Crystal & Symmetry & System & Theory & Remark & Result & expt. \\
\hline
orthorhombic LiZrCu$_2$Au$_2$ & Imm2 & - & MS0 & - & heat of formation -0.36 eV per atom & - \\
orthorhombic BaAu$_2$SiSe$_4$ & I222 & (001) surface plane, 8.2 Å film & r²SCAN & - & calculated energy gap 2.01 eV & - \\
monoclinic Co$_2$ZrTi$_2$Ge$_4$ & C2/m & - & HSE & - & DOS within ~0.4 eV of E$_F$ 0.429 states/eV per atom & - \\
tetragonal LaFeIrSi$_2$ & I$\bar{4}$m2 & - & BLYP & - & DOS within ~0.2 eV of E$_F$ 0.540 states/eV per atom & - \\
trigonal La$_9$In$_3$O$_2$ & P$\bar{3}$m1 & substitutional Ge on the In site (GeIn) (site 2 of 2), 1 in 6 & PET-OMAD-S (machine-learned potential) & - & substitution energy -0.33 eV & - \\
hexagonal TiZnGa & P6$_3$/mmc & (11$\bar{2}$0) surface plane, 4.2 Å film & PBEsol+DMFT & - & maximum dynamically screened moment of a d shell in the paramagnetic state 0.411 Bohr magnetons; max. instantaneous d moment 1.725 Bohr magnetons; ratio of the quasiparticle effective mass to the band mass 1.283 & - \\
monoclinic Ga$_3$BN$_2$As$_2$ & Cm & neutral As vacancy (VAs) (next to 2 B and 2 Ga), 32-atom cell, from the pure elements & DFT-LDA & doubtful: it includes the strain energy of another functional's geometry & ΔE$_f$ 2.53 eV & - \\
rhombohedral Na$_2$AgSbBr$_6$ & R3 & neutral Br vacancy (VBr) (site 2 of 2), 30-atom cell, from the pure elements & r²SCAN & - & ΔE$_f$ 2.48 eV & - \\
trigonal SrFeO$_6$I & P312 & substitutional Cl on the I site (ClI), 1 in 6 & GGA-PBEsol & not the ground state; doubtful: the moment doesn't fit the electron count, so bands are partly filled on this k-mesh & total magnetization of the cell 29.77 Bohr magnetons; maximum atom-resolved spin moment 3.880 Bohr magnetons & - \\
rhombohedral calcium hafnate & R$\bar{3}$ & - & HSE & - & heat of formation -3.45 eV per atom & CaHfO3 (Pnma): formation enthalpy = -433 kcal/mol (298 K) \\
tetragonal Ta$_8$Cr & I4/mmm & (110) surface plane, 13.8 Å film & r²SCAN & - & work function φ 4.86 eV & - \\
orthorhombic iron tetraphosphide & C222$_1$ & (110) surface plane, 8.9 Å film & GGA-PBEsol & - & E$_{vac}$ − E$_{VBM}$ 5.33 eV & - \\
Ga3Al2BAs6 & P1 & Pb substituting for Al (site 1 of 2), 1 in 4 & r²SCAN & - & substitution energy 2.34 eV & - \\
monoclinic SrBiO$_2$Cl & P2$_1$/m & (010) surface plane, 4.2 Å film & HSEsol & - & calculated energy gap 4.19 eV & bulk SrBiO2Cl (Cmcm): band gap = 3.5 eV (powder) \\
Fr3Bi & Fm-3m & - & r²SCAN & - & atomic volume 55.2 Å³/atom & - \\
monoclinic W$_2$Mo$_8$Cr & C2/m & (100) surface plane, 7.6 Å film & MS1 & - & work function φ 4.21 eV & - \\
Al2MnWO8 & Cmmm & neutral O vacancy (next to 1 Al, 1 Mn and 1 W), 48-atom cell & GGA-PBEsol & - & total magnetization of the cell 12 Bohr magnetons; maximum atom-resolved spin moment 3.093 Bohr magnetons & - \\
rhombohedral La$_2$Sc & R32 & (10$\bar{1}$0) surface plane, 7.1 Å film & HSE & - & calculated energy gap 0.00 eV & - \\
tetragonal NaCuZnSnS$_4$ & I$\bar{4}$ & - & r²SCAN & - & elastic Debye temperature θ$_D$ 271.9 K & - \\
tetragonal PdIn$_2$ & I4/mcm & (100) surface plane, 13.1 Å film & r²SCAN & - & surface energy per unit area 0.88 J/m² & - \\
tetragonal V$_5$MoFe$_2$ & I4/mmm & substitutional Cr on the Mo site (Cr$_{\mathrm{Mo}}$), 1 in 4 & HSE & - & DOS within ~0.4 eV of E$_F$ 0.406 states/eV per atom & - \\
tetragonal Sc$_3$SnO & P4/mbm & (101) surface plane, 12.7 Å film & r²SCAN & - & mean nearest-neighbour (NN) spacing 2.322 Å; slab thickness between the outermost nuclei 12.41 Å; shortest interatomic distance 1.994 Å & - \\
orthorhombic MgB$_2$C$_2$ & Pnnm & (001) surface plane, 5.5 Å film & PBEsol+D3(BJ) & - & E$_{vac}$ − E$_{VBM}$ 5.13 eV & - \\
orthorhombic ordered Ga$_{0.75}$Al$_{0.25}$N & Pmm2 & substitutional O on the N site (ON) (next to 1 Al and 3 Ga), 1 in 16 & DSH & - & calculated widest band gap in the vicinity of the Fermi level 3.321 eV; calculated E$_{gap}$ (HOMO-LUMO) 0.000 eV & Ga0.75Al0.25N (alloy, amorphous): optical gap = 4.1 eV (film, from transmission cutoff near 300 nm, UV-visible transmission) \\
monoclinic Ca$_4$La$_3$YIr$_4$Zn$_4$ & C2 & - & HSE & - & atomic volume 24.5 Å³/atom & - \\
MnSe & R-3m & neutral Mn vacancy (7-fold site), 24-atom cell, Se-rich & GGA-PBEsol & not the ground state & ΔE$_f$ -1.16 eV & - \\
rhombohedral In$_2$Al$_2$BAs$_5$ & R3m & - & HSE & - & calculated E$_{gap}$ (HOMO-LUMO) 0.018 eV & - \\
monoclinic H$_2$MnSeO$_5$ & C2/c & substitutional Bi on the Mn site (BiMn), 1 in 4 & r²SCAN & not the ground state & lattice constant a 7.302 Å; lattice constant b 8.193 Å; cell length c 8.177 Å; average of the 6 shortest interatomic distances from the doping site 2.618 Å; volume change per atom 7.905 % & - \\
monoclinic SnH$_2$F$_2$ & P2$_1$ & substitutional Ga on the Sn site (GaSn), 1 in 6 & rVV10 & - & total magnetization of the cell 1 Bohr magnetons & - \\
tetragonal ScPtAu & I4mm & - & DFT-LDA & - & DOS within ~0.4 eV of E$_F$ 0.478 states/eV per atom & - \\
monoclinic Ga$_4$Al$_4$N$_7$As & Cm & neutral N vacancy (VN) (site 2 of 7), 32-atom cell & HISS & - & DOS within ~0.4 eV of E$_F$ 0.058 states/eV per atom & - \\
tetragonal TiAgAl$_2$ & P4mm & neutral Ag vacancy (VAg), 32-atom cell, from the pure elements & HSE & doubtful: it includes the strain energy of another functional's geometry & ΔE$_f$ 0.95 eV & - \\